DFT results

Formula	Symmetry	observed	Method	Average volume per atom [Å^3/atom]
Hf2YCa3As6	C2/m, No. 12	-	MACE-MPA-0 (machine-learned potential)	23.8
Mn	R-3m, No. 166	Mn (I-43m): volume 12.20 Å³/atom (diffraction)	DFT-PBEsol	10.3
chalcostibite CuSbS2	-	volume 20.69 Å³/atom (diffraction)	PET-MAD-S 1.6 (machine-learned potential)	20.9
Ta4Nb4HfTiC10	P2/m	-	DFT-r2SCAN	11.2